DFT results

Crystal; Space group; System; Functional; Remark; Result; expt.
CuAu-I-type MnPt; -; -; DFT-r2SCAN; -; cell volume per atom 15 Å^3/atom; volume = 14.66 Å³/atom (diffraction)
La3Au4Si4 (lanthanum gold silicide); Immm; -; r2SCAN+rVV10; -; "mass density 9.31 g/cm^3; formation energy with respect to competing phases -11 meV atom⁻¹; atomisation energy per atom 5.14 eV per atom; density of states at the Fermi level 0.35 per eV per atom"; -
ordered In0.5GaAl0.5O3; Pna21; -; r2SCAN with the gap of HSE06, with independent particles; -; highest principal refractive index n_max (450 nm) 1.92; -
intermetallic MgCu2; P63/mmc; -; DFT-r2SCAN; -; "bandwidth of hyperbolic dispersion 0.00 eV; chroma 7; L* colour parameter 90; colour coordinate a* 0.00; color coordinate b* 7; plasma energy (minimum over polarisation directions) 6.46 eV"; -
CaPtGe (calcium platinum germanide); Pnma; -; r2SCAN, for the best-conducting or the mean polarisation; above a zero of ε1 at 2.65 eV that is too damped to count; lowest plasmon energy ħω_p (highest-conductivity or averaged polarization) 13.74 eV; -
Pd2AgAu; R3m; -; DFT-r2SCAN; -; cell volume per atom 16 Å^3/atom; -
CdCo2O4 spinel; -; -; DFT-r2SCAN; -; r2SCAN Boltzmann-transport lattice thermal conductivity κl along the best-conducting direction at 300 K 20.42 W/m-K; -
PrCO; C2/m; -; DFT-HSE06; -; "mass density 5.64 g/cm^3; formation energy with respect to competing phases 54 meV atom⁻¹"; -
Al2GeO5; Cmcm; -; r2SCANh; -; calculated E_gap 6.0 eV; -
CuIn2AsTe2; I-4m2; -; r2SCAN+rVV10; -; r2SCAN Boltzmann-transport lattice thermal conductivity κl along the best-conducting direction at 300 K 9.80 W/m-K; -
NiVO3 (nickel vanadium oxide); P-1; -; Boltzmann equation in r2SCAN+U; -; "fraction of the lattice thermal conductivity from wave-like tunneling at 300 K in r2SCAN with a Hubbard U correction 3.26 %; mode-averaged phonon linewidth normalized by frequency at 300 K in r2SCAN with a Hubbard U correction 1.8 %"; -
NaTmGeO4; Pnma; (010) surface; DFT-r2SCAN; 4f levels left out; IP 6.0 eV; -
ordered Ta1.5Nb0.5Se; P4mm; -; the Boltzmann equation for a metal (r2SCAN, scaled by Ziman's formula, with PBEsol's spin-orbit correction); -; phonon contribution to the resistivity at 77 K from Ziman's formula with the r2SCAN functional and any spin-orbit coupling (SOC) correction 26.69 μΩ-cm; -
intermetallic FeCo6; C2/m; -; r2SCAN+rVV10; -; magnetic moment 2.0 μB/atom; -
ThRu2Si2; I4/mmm; -; rev-vdW-DF2; -; "mass density 9.45 g/cm^3; formation energy with respect to competing phases -142 meV atom⁻¹; density of states at the Fermi level 0.50 per eV per atom"; -
antiperovskite Nd3PbN; Pm-3m; no spin; DFT-r2SCAN; -; cell volume per atom 25 Å^3/atom; -